Simulation summary

crystal, space group, system, theory, remark, result, measured
Nb2IrRh, P4/mmm, -, r2SCAN, -, ab-plane ρ × λ 5.778 10⁻¹⁶ Ω m²; out-of-plane (c-axis) ρλ product 8.837 10⁻¹⁶ Ω m², -
In3B4P4As3, R3m, -, PBEsol, -, ΔHf 0.11 eV/atom, -
Sc2Zr2FeRuCo2, I4mm, +2.4% biaxial strain in the (001) plane, AM05, -, volume per atom 15.9 Å³/atom, -
Sc2VPd3, P2/m, -, r2SCAN, -, net spin moment 0.52 μB/atom, -
PbGe2Br6, C2/m, -, optB88-vdW, doubtful, mh* (harmonic average over directions) 1.051 mₑ, -
Mg6ZnO7, Immm, -, PBEsol, -, volume per atom 9.4 Å³/atom, -
CaAgCdSi2, I-4m2, -, SCAN, -, calculated band gap 0.00 eV, -
Cu2HgSnS2Te2, Fmm2, -, PET-MAD-S 1.6 (machine-learned potential), -, volume per atom 25.6 Å³/atom, -
V3Cr4W5, Imm2, -, BEEF-vdW, -, volume per atom 14.0 Å³/atom, -
perovskite KZnF3, Pm-3m, at 5 GPa, HSE06, -, length of lattice vector a 4.003 Å; mass density 4.180 g cm⁻³; mean nearest-neighbour distance 2.167 Å; min. K–1NN distance 2.831 Å; largest K–ligand distance in the first coordination shell 2.831 Å; change in cell volume -5.508 %, "KZnF3 (cubic perovskite, Pm-3m) at ambient pressure: a = 4.055 Å (X-ray diffraction); KZnF3 (perovskite, Pm-3m) at ambient pressure: density 4.02 g/cm³"
Al4PAs2Sb, R3m, +3% uniaxial strain along [0001], HSE06, -, "calculated direct gap Eg,dir 1.224 eV", -
SrAl2Zn2Ga2, R-3m, -, r2SCAN+SOC, -, "near-Fermi-level density of states (DOS, window half-width ≈ 0.2 eV) 0.305 states/eV per atom", -
CuSn2GaO4, C2/m, +2% uniaxial strain along [001], HSE12s, -, volume per atom 14.4 Å³/atom, -
Ti2CdN, Cmcm, on the lattice of Zr2CdN, optB88-vdW, -, "near-Fermi-level density of states (DOS, window half-width ≈ 0.2 eV) 0.807 states/eV per atom", -
Ga5N2P2As, R3m, -, AM05, -, volume per atom 17.3 Å³/atom, -
NaAlH4, Cmcm, -, MS1, -, volume per atom 13.1 Å³/atom, NaAlH4 (I41/a): volume 11.92 Å³/atom (diffraction)
RhCu4Al3, P3m1, -, OFR2, -, "near-Fermi-level density of states (DOS, window half-width ≈ 0.2 eV) 0.354 states/eV per atom", -
Na2CdO2, I4/mmm, -, PBEsol, -, "n_avg (long-wavelength limit, mean over directions) 1.978", -
Y6Pb3O2, I4/mmm, -, MACE-MPA-0 (machine-learned potential), -, volume per atom 25.2 Å³/atom, -
LaZrC, Pmmn, -, PBEsol, -, ΔHf -0.43 eV/atom, -
AgC2N3, Pnma, -, PBEsol, -, "minimum optical phonon frequency ω_min at the Γ point (imaginary modes negative) -35.61 cm⁻¹; average electronic part of the relative permittivity 3.677; n_avg (long-wavelength limit, mean over directions) 1.917", -
ordered Sc0.5Al0.5N, P3m1, -0.75% uniaxial strain along [11-20], r2SCAN, -, volume per atom 12.4 Å³/atom, -
CaYAu2Ge2, P-3m1, -, PBEsol, -, ΔHf -0.79 eV/atom, -
LaLuO3, Pnma, -, HSE06, without LO-TO splitting, highest-frequency Γ mode without LO–TO splitting 631 cm⁻¹, -